DFT results

We ran MACE-MPA-0 (machine-learned potential) on NiPdGe in P4/nmm and found that its ΔH$_f$ is -0.46 eV atom⁻¹.
We ran DFT-PBEsol on ordered Sc$_{0.5}$Al$_{0.5}$N in P4/mmm (under biaxial strain of -1.2% in the (100) plane) and found that its cell volume per atom is 9.8 A^3/atom.
When ScGaN2 in R-3m is calculated with PET-MAD-S 1.6 (machine-learned potential), the bulk modulus K is 228 GPa.
When W$_2$MoN$_3$ in P3m1 (under biaxial strain of +2% in the (0001) plane) is calculated with AM05, the density of states within about 0.4 eV of the Fermi energy is 0.692 states/eV per atom and the average of the two in-plane principal stresses (tension taken as positive) is 7.633 GPa.
When Pt$_3$In$_3$BC in Amm2 is calculated with PET-OMat-S (machine-learned potential), the cell volume per atom is 21.6 A^3/atom.
We ran PET-OMat-S (machine-learned potential) on Mg$_2$Mn$_2$N in P4/mmm (remark: not the ground state) and found that its bulk modulus K is 65 GPa.
We ran DFT-PBEsol on TiNbO4 in Cmmm and found that its density of states within about 0.2 eV of the Fermi energy is 0.599 states/eV per atom.
We ran DFT (LDA) on Al$_3$P$_2$As in Imm2 and found that its ρ is 2.885 g/cm^3, its mean nearest-neighbour (NN) spacing is 2.369 Å, its lattice parameter a is 3.898 Å, its unit-cell edge length b is 11.69 Å, its lattice parameter c is 5.505 Å and its avg. NN distance at the Al site (4 neighbors) is 2.386 Å.
As measured, ZrN (Fm-3m) has a bulk modulus of 216 GPa (single crystal, from measured single-crystal elastic constants). When rock-salt zirconium nitride in Fm$\bar{3}$m is calculated with optB88-vdW, the bulk modulus K is 255 GPa.
We ran r2SCAN+rVV10 on ordered Sn$_{1.5}$Si$_{0.5}$C in P3m1 (under biaxial strain of +1.2% in the (0001) plane) and found that its density of states within about 0.2 eV of the Fermi energy is 0.277 states/eV per atom, its elastic strain energy is 4.110 meV/atom and its average of the two in-plane principal stresses (tension taken as positive) is 2.777 GPa.
When ordered Cd$_{0.25}$Hg$_{0.75}$Cl$_2$ in P$\bar{4}$2m is calculated with PBE+D3(BJ), the conduction-band effective mass is 0.32 m₀.
When GeSi$_3$C$_3$Sn in Pmm2 (under uniaxial strain of +3% in the [100] direction) is calculated with DFT (LDA), the density of states within about 0.2 eV of the Fermi energy is 0.149 states/eV per atom.